Calculated properties

When B3 BeTe (single point on the r2SCAN geometry) is calculated with G0W0@r2SCAN, the calculated band gap E$_g$ is 3.22 eV. As measured, BeTe (F-43m) has a band gap of 2.8 eV.
When spinel MnFe2O4 (Fd-3m) is calculated with HSE06, the total magnetic moment per atom is 0.71 μB/atom. Experiment gives it a saturation moment per atom of 0.641 μB (spinel, polycrystal, 4.1 K, quenched from 1150 C).
We ran vdW-DF3-opt2 on Ca4LaO(BO3)3 (Cm) and found that its effective isotropic shear modulus μ is 39.7 GPa, its polycrystalline Young's modulus E is 105 GPa, its Poisson coefficient ν in the isotropic approximation is 0.325, its elastic constant C$_{11}$ is 155 GPa, its elastic constant C$_{12}$ is 66.8 GPa and its elastic constant C$_{13}$ is 83.7 GPa.
When cubic perovskite KMgF$_3$ is calculated with optB86b-vdW, the effective isotropic shear modulus μ is 48.0 GPa, the polycrystalline Young's modulus E is 118 GPa, the Poisson coefficient ν in the isotropic approximation is 0.227, the elastic constant C$_{11}$ is 137 GPa, the elastic constant C$_{12}$ is 39.2 GPa and the elastic constant C$_{13}$ is 39.2 GPa. In experiments on KMgF3 (Pm-3m), the shear modulus is 48.75 GPa (cubic perovskite, 293 K, Hill average of single-crystal elastic constants, ultrasonic pulse), the Poisson's ratio is 0.233 (perovskite, single crystal, 293 K, Hill average of single-crystal constants, ultrasonic pulse), the C11 is 138.5 GPa (298 K, ultrasonic pulse superposition) and the C12 is 44.1 GPa (298 K, ultrasonic pulse superposition).
We ran HSEsol on monoclinic K$_3$Ta$_2$AsSe$_{11}$ (Cc) and found that its volume per atom is 27.6 Å3/atom. Measurements on K3Ta2AsSe11 (Cc) find a volume of 27.78 Å³/atom (diffraction).
We ran revPBE on monoclinic Ba$_3$V$_4$O$_{13}$ (C2/c) (remark: it relaxed far from the starting structure) and found that its calculated minimum vertical gap between the valence and conduction bands is 2.97 eV.
When pyrochlore La$_2$Hf$_2$O$_7$ (Fd$\bar{3}$m) is calculated with r2SCANh (remark: the highest of several), the ν$_{LO}$(Γ) is 657 cm^-1.
When Ta$_4$AlC$_3$ MAX phase is calculated with HSE06+D3, the formation enthalpy is -0.65 eV atom⁻¹.